Computed values

According to r2SCAN meta-GGA, rhombohedral TiF3 [R-3c] has a volume of 14.1 Å³ per atom. When it is measured, the volume is 14.53 Å³/atom (diffraction).

At the r2SCAN meta-GGA level, Ca3Fe2O5Br2 [Fmm2] shows an energy of formation of -2.38 eV per atom.

At the AFQMC on cohesion (against r2SCAN+rVV10) level, Li2SrGeTe4 [No. 121] shows a correction by AFQMC to the cohesive energy of -0.09 eV per atom.

According to r2SCAN meta-GGA, TlAgSe [P63/mmc] has a calculated band gap of 0.00 eV.

According to r2SCAN+rVV10, CsNaLa2O4 [No. 6] has a net moment of 0.00 μB per atom.

At the DFT (PBE) level, MgZrBi [No. 129] shows a density of 7.24 g/cm³, an energy above competing phases of -106 meV/atom, a cohesive energy of 3.78 eV/atom and a states at Fermi level of 0.27 per eV per atom.

At the r2SCAN meta-GGA level, Al2IrO6 [No. 162] shows a density of 6.85 g/cm³, a cohesive energy of 5.56 eV/atom and a states at Fermi level of 0.11 per eV per atom.

According to r2SCAN meta-GGA, TiTaRe [No. 107] has a lowest plasma frequency of any direction of 3.67 eV, a highest plasma frequency of any direction of 5.68 eV, a root-mean-square Fermi velocity of 4.44 10⁵ m/s, a resistivity times mean free path of 8.8 10⁻¹⁶ Ω m², a resistivity times mean free path, along the best axis of 7.2 10⁻¹⁶ Ω m² and a resistivity times mean free path, along the worst axis of 15.8 10⁻¹⁶ Ω m².

According to DFT (PBE), elpasolite Cs2LiYCl6 [Fm-3m] has a calculated band gap of 4.94 eV. Measurements on it find a band gap of 7.5 eV (estimate from optical spectroscopy).

According to r2SCAN meta-GGA, AuNbI6 [No. 148] has a density of 6.09 g/cm³, an energy above competing phases of 89 meV/atom and a cohesive energy of 2.52 eV/atom.

At the r2SCAN0 level, Li2CO3 [P63/mcm] shows a calculated band gap of 7.09 eV. Measurements on Li2CO3 (C2/c) find an optical gap of 7.5 eV (roughly, between 7.1 and 7.6 eV by the onset's assumed shape, at 295 K, by reflection electron energy loss spectroscopy).

According to r2SCAN+rVV10, rhenium oxide trichloride [No. 12] has a largest atomic moment of 0.75 μB, a magnetisation of 0.00 T, a size of the spin polarisation at Fermi level of 0.0 % and a lead of parallel spins over the best other order of -15 meV per magnetic atom.

According to DFT (PBE), HfRu2Be3 [No. 191] has a shear modulus of 55 GPa and a Young's modulus of 148 GPa.

At the r2SCAN, contact part level, Fe2TiO6 [P312] (element: Fe) shows a contact hyperfine field at Fe of 26.9 T.

At the r2SCAN meta-GGA level, TaReGe [No. 46] shows a volume of 15.6 Å³ per atom.

At the DFT (PBE) level, lead hexafluorozirconate [No. 63] shows a net moment of 0.00 μB per atom.

According to r2SCAN meta-GGA, Zr2CoH5 [I4cm] has a density of 6.06 g/cm³, an energy above competing phases of 70 meV/atom, a cohesive energy of 3.92 eV/atom and a states at Fermi level of 0.26 per eV per atom.

At the HSE06+D3 level, Pb5S2Br6 [No. 12] shows a net moment of 0.00 μB per atom.

According to r2SCAN+rVV10, stannic fluoride [No. 139] has a bulk modulus of 63 GPa.

According to DFT (PBEsol), Sm2Mg3Os [No. 123] has an energy of formation of -0.06 eV per atom.

At the r2SCAN+rVV10 level, Na3LuI6 [C2] shows a calculated band gap of 3.91 eV.

At the r2SCAN meta-GGA level, AlNb3O6 [R-3c] (no spin) shows a density of 6.09 g/cm³ and a cohesive energy of 6.71 eV/atom.

According to r2SCAN meta-GGA, ScZrSn4 [I41md] has an energy of formation of -0.45 eV per atom.

At the r2SCAN meta-GGA level, Li16CaMg12 [No. 217] shows a volume of 21.5 Å³ per atom.